{"compound": "Sc2Pd3Ag", "space_group": "P4mm", "system": "-1% biaxial strain in the (001) plane", "method": "DFT (r2SCAN)", "density of states within about 0.2 eV of the Fermi level [states/eV per atom]": 0.567, "energy relative to the unstrained cell [meV/atom]": 1.769, "mean in-plane stress, positive in tension [GPa]": -1.487}
{"compound": "InSiGe2C3N", "space_group": "Pm", "method": "HISS+SOC", "longitudinal speed of sound in a polycrystal [km/s]": 8.244, "transverse speed of sound in a polycrystal [km/s]": 4.985, "elastic Debye temperature [K]": 717.0}
{"compound": "Na4BaAs2", "space_group": "R-3m", "system": "(10-10)-plane biaxial strain: +3%", "method": "GLLB-SC", "theoretical smallest direct gap [eV]": 1.791}
{"compound": "CaZrO3", "space_group": "Amm2", "method": "DFT (r2SCAN)", "remark": "without LO-TO splitting", "highest zone-center phonon frequency [cm-1]": 617}
{"compound": "CuAl2-type FeGe2", "method": "BEEF-vdW", "remark": "doubtful: the average over energy may be far from the value at the Fermi level itself, and can even change the other way", "density of states within about 0.2 eV of the Fermi level [states/eV per atom]": 0.468}
{"compound": "La2Cu2O5", "space_group": "Pbam", "system": "(001)-plane biaxial strain: +2.4%", "method": "DFT (r2SCAN)", "lattice constant a [Å]": 5.568, "lattice constant b [Å]": 10.76, "lattice constant c [Å]": 3.834, "density [g/cm³]": 7.015, "mean distance to the nearest neighbour [Å]": 2.047, "shortest distance from Cu to its first shell of neighbours [Å]": 1.918, "experimental value": "La2Cu2O5 (Pbam): a = 5.549, b = 10.477, c = 3.88 Å (diffraction, on the paper's own axes)"}
{"compound": "BaPdF5", "space_group": "Immm", "method": "PBEsol+DMFT", "largest lasting moment of a d shell in the paramagnet [μB]": 0.875, "largest instantaneous moment of a d shell [μB]": 1.158}
{"compound": "InAl7As7P", "space_group": "Cm", "system": "(100)-plane biaxial strain: -3%", "method": "DFT (r2SCAN)", "hole mass (harmonic mean over directions) [m_e]": 0.313, "energy relative to the unstrained cell [meV/atom]": 23.33, "mean in-plane stress, positive in tension [GPa]": -5.579}
{"compound": "Cu5Zn4In", "space_group": "P4/mmm", "system": "uniaxially strained by +1.6% along [110], zero transverse strain", "method": "DFT (r2SCAN)", "mean distance to the nearest neighbour [Å]": 2.558, "shortest distance from In to its first shell of neighbours [Å]": 2.788, "longest distance from In to its first shell of neighbours [Å]": 3.148}
{"compound": "Sc3Pd2Al4", "space_group": "P-6", "system": "on the lattice of Sc3Pd2In4", "method": "DFT (r2SCAN)", "mean distance to the nearest neighbour [Å]": 2.760, "mean distance from the Al site to its first shell of neighbours [Å]": 2.891}
{"compound": "ZrAs2O6F2", "space_group": "P-3m1", "system": "on the lattice of ZrP2O6F2", "method": "rev-vdW-DF2", "theoretical smallest direct gap [eV]": 3.789}
{"compound": "Mo4Al2CN", "space_group": "P-31m", "system": "same cell size and shape as Ta4Al2CN", "method": "DFT (PBEsol)", "theoretical band gap [eV]": 0.00}
{"compound": "Sb2AsS2", "space_group": "C2/m", "system": "(100)-plane biaxial strain: +3%", "method": "HSE06+D3", "volume [Å³/atom]": 25.1, "experimental value": "unstrained Sb2AsS2 (C2/m): volume = 24.04 Å³/atom (diffraction)"}
{"compound": "Sc2Hf3N4", "space_group": "P-3m1", "method": "BEEF-vdW", "remark": "doubtful: it includes the strain energy of another functional's geometry", "formation energy [eV/atom]": -1.66}
{"compound": "K2MoBr5I", "space_group": "I4mm", "method": "DFT (r2SCAN)", "net magnetic moment [μB/atom]": 0.22}
{"compound": "InBiS2", "space_group": "R-3m", "system": "+1.6% biaxial strain in the (0001) plane", "method": "MACE-MPA-0 (machine-learned potential)", "energy relative to the unstrained cell [meV/atom]": 5.680, "mean in-plane stress, positive in tension [GPa]": 2.123}
{"compound": "NaFeAlH6", "space_group": "P312", "system": "(0001)-plane biaxial strain: -1.5%", "method": "DFT (PBEsol)", "volume [Å³/atom]": 8.8}
{"compound": "Cs2K2HgSb2", "space_group": "R-3m", "method": "DFT (r2SCAN)", "volume [Å³/atom]": 50.6}
{"compound": "Mg2CdHgTe4", "space_group": "I-4", "system": "(001)-plane biaxial strain: +1.5%", "method": "PET-OMat-S (machine-learned potential)", "energy relative to the unstrained cell [meV/atom]": 1.611, "mean in-plane stress, positive in tension [GPa]": 0.486}
{"compound": "Nb2MoIr", "space_group": "Fm-3m", "method": "DFT (PBEsol)", "elastic constant C44 [GPa]": 101.9, "Poisson's ratio (Hill average)": 0.329, "longitudinal speed of sound in a polycrystal [km/s]": 5.641, "transverse speed of sound in a polycrystal [km/s]": 2.845, "elastic Debye temperature [K]": 377.0}
{"compound": "MgMnSe2", "space_group": "P4/mmm", "system": "at 10 GPa", "method": "hybrid DFT (HSE06)", "remark": "not the ground state", "net magnetic moment [μB/atom]": 1.25}
{"compound": "V5W3Pd4", "space_group": "I4mm", "system": "I4mm ordered phase, 50% dissimilar pairs", "method": "DFT (r2SCAN)", "formation energy [eV/atom]": -0.04}
{"compound": "Zr4NiPtGe2Si2", "space_group": "Cm", "method": "DFT (r2SCAN)", "volume [Å³/atom]": 17.0}
{"compound": "MgAl2O4", "space_group": "R3m", "system": "uniaxial strain ε = -1.2% along [11-20]", "method": "rigid-ion Morse (force field)", "energy relative to the unstrained cell [meV/atom]": 0.996, "uniaxial stress, positive in tension [GPa]": -2.872}
{"compound": "V4C2SnGe", "space_group": "P-6m2", "method": "DFT (PBEsol)", "shear modulus (Hill average) [GPa]": 100.6, "Young's modulus (Hill average) [GPa]": 255.4, "elastic constant C11 [GPa]": 303.6, "elastic constant C12 [GPa]": 118.0, "elastic constant C13 [GPa]": 129.6, "elastic constant C33 [GPa]": 301.4}
{"compound": "Ga4Al4TeSe7", "space_group": "P3m1", "system": "(0001)-plane biaxial strain: -1.5%", "method": "PET-MAD-S 1.6+D3(BJ) (machine-learned potential)", "energy relative to the unstrained cell [meV/atom]": 4.239, "mean in-plane stress, positive in tension [GPa]": -1.844}
{"compound": "MoCo2Al3", "space_group": "P4/mmm", "method": "SevenNet-0 (machine-learned potential)", "remark": "doubtful: it relaxed to a cell whose proportions differ from the given one's by over 8%", "lowest optical phonon at the zone centre (negative if imaginary) [cm⁻¹]": 92.43}
{"compound": "Y2MnZrS6", "space_group": "R3", "method": "DFT (r2SCAN)", "formation energy [eV/atom]": -1.94}
{"compound": "BiTlSeTe", "space_group": "P-6m2", "method": "BEEF-vdW", "elastic constant C13 [GPa]": 19.67, "elastic constant C33 [GPa]": 44.56, "elastic constant C44 [GPa]": 15.67, "Poisson's ratio (Hill average)": 0.285, "longitudinal speed of sound in a polycrystal [km/s]": 2.578, "transverse speed of sound in a polycrystal [km/s]": 1.414}
{"compound": "Hf2MnAu9", "space_group": "P4/mmm", "method": "optPBE-vdW", "volume [Å³/atom]": 18.6}
{"compound": "Mn3Co4", "space_group": "I4/mmm", "method": "DFT (PBEsol)", "net magnetic moment [μB/atom]": 1.90}
{"compound": "Cu4Ag2Al9", "space_group": "C2/m", "system": "uniaxial strain ε = -0.75% along [010]", "method": "CHGNet 0.3.0 (machine-learned potential)", "energy relative to the unstrained cell [meV/atom]": 0.180, "uniaxial stress, positive in tension [GPa]": -0.531}